First-principles data

Task: estimate the DFT-r2SCAN result for triclinic Sc$_{3}$CuO$_{6}$ in P$\bar{1}$ ((010) in-plane biaxial strain of +3%).
Answer: volume 11 Å³ per atom

Task: estimate the DFT-HSE06 result for tetragonal Sc$_{3}$S$_{4}$ in I4/mmm.
Answer: volume 20 Å³ per atom

Q: What does MS-B86bl give for tetragonal YGaAl$_{2}$ in P4/mmm?
A: The volume is 19 Å³ per atom.

Q: What does DFT-PBEsol give for triclinic BeCu$_{2}$SnSeS$_{3}$ in P1?
A: The volume is 19 Å³ per atom.

Task: estimate the r2SCAN+D3(BJ)-ATM result for trigonal RbAgTiF$_{6}$ in P312.
Answer: volume 18 Å³ per atom

Task: estimate the DFT-r2SCAN result for tetragonal KBSiS$_{4}$ in I$\bar{4}$.
Answer: volume 22 Å³ per atom

Task: estimate the r2SCAN+D3(BJ) result for orthorhombic GaCl in Cmcm (+1.6% uniaxial deformation along [001]) (remark: doubtful: it relaxed to a cell whose proportions differ from the given one's by over 8%).
Answer: volume 25 Å³ per atom

Q: What does DFT-PBEsol give for tetragonal Ni$_{2}$WCu in P4/mmm?
A: The volume is 12 Å³ per atom.

Task: estimate the r2SCAN-L result for tetragonal AgIrZn$_{2}$ in I$\bar{4}$m2.
Answer: volume 15 Å³ per atom

Q: What does SevenNet-0 (machine-learned potential) give for BeLiVO4 in I-4?
A: The volume is 12 Å³ per atom.

Q: What does DFT-PBEsol give for hexagonal ScPdGe in P$\bar{6}$2m?
A: The volume is 17 Å³ per atom.

As measured, PbO2 (P42/mnm) at ambient pressure has a volume of 13.88 Å³/atom (diffraction).
Task: estimate the DFT-r2SCAN result for orthorhombic PbO$_{2}$ in Pnnm (under 1.5 GPa).
Answer: volume 14 Å³ per atom